According to LDA, Ga4Te2SeS [No. 8] has a calculated band gap of 0.48 eV.

According to rSCAN, InGaS3 [No. 161] has a calculated band gap of 0.82 eV. When InGaS3 (P61) is measured, the band gap is 2.73 eV (imaging spectroscopic ellipsometry).

According to HSE06, a 2D sheet of Ge4H (outermost H replaced by Br) has a calculated band gap of 0.67 eV.

According to optB86b-vdW, SnPtS4 [No. 10] has a calculated band gap of 0.66 eV.

According to LDA, Li2TaSbN4 [No. 12] has a calculated band gap of 0.64 eV.

According to optB88-vdW, a sheet of Bi3Sb3Se4Te5 [Cm] (1 layer) has a calculated band gap of 0.79 eV.

At the PBE+D3(BJ) level, a 2D sheet of MoSTe [No. 160] (4 layers thick) shows a calculated band gap of 0.00 eV.

According to PBEsol, Mn3Sn [No. 194] has a calculated band gap of 0.00 eV.

At the rev-vdW-DF2 level, CuSnO2 [P4mm] shows a calculated band gap of 0.00 eV.

According to rVV10, a 2D sheet of SnSb2Te4 [No. 166] (2 layers thick) has a calculated band gap of 0.35 eV.

According to SCAN, a 2D sheet of GeSb2Se2Te2 [No. 160] (2 layers thick) (remark: doubtful: the gap is so narrow that the bands may be crossed or inverted) has a calculated band gap of 0.06 eV.

According to LDA, GaAl2As2Sb(11-20) surface [No. 156] (8.3 Å thick film) has a calculated band gap of 0.83 eV.

According to HSE06@PBE, β-Ga2O3 [No. 12] has a calculated band gap of 4.02 eV. Measurements on it find a band gap of 4.7 eV (approximate value).

According to LDA, bct C(101) surface [No. 139] (hydrogen-terminated film, 10.8 Å thick) has a calculated band gap of 2.07 eV. Experiment gives bulk C (phase not stated) a band gap of 5.48 eV (extrapolated to 0 K).

According to PBE, HfSnO4(010) surface [No. 11] (5.2 Å thick film) has a calculated band gap of 1.57 eV.

According to PBE, HfZrGeTiO8 [No. 82] has a calculated band gap of 2.16 eV.

According to PBE0@PBE, the (110) surface of zinc-blende GaP [F-43m] (9.7 Å film) has a calculated band gap of 2.33 eV. Experimentally, bulk GaP (zinc blende, F-43m) has a band gap of 2.34 eV (10 K).

At the PBEsol level, the (100) surface of D022 VAl3 [I4/mmm] (7.5 Å film) shows a calculated band gap of 0.00 eV.

At the HSE06 level, ScGaB2N4 [No. 5] shows a calculated band gap of 3.49 eV.

At the HSE06 level, BaPbV2Se6 [No. 187] shows a calculated band gap of 0.00 eV.

At the r²SCAN level, SrMgSe2(110) surface [No. 123] (14.8 Å thick film) shows a calculated band gap of 1.57 eV.

According to GW (G0W0@PBE), Ti2SnGeO8 [P-1] has a calculated band gap of 3.14 eV.

According to HSE06@PBE, MgZnO2 [No. 156] has a calculated band gap of 3.47 eV. Experimentally, MgZnO2 (alloy, P63mc) has a band gap of 4.5 eV (film).

According to LDA (VWN), a sheet of CdI2-type MgI2 [P-3m1] (4 layers) has a calculated band gap of 3.46 eV.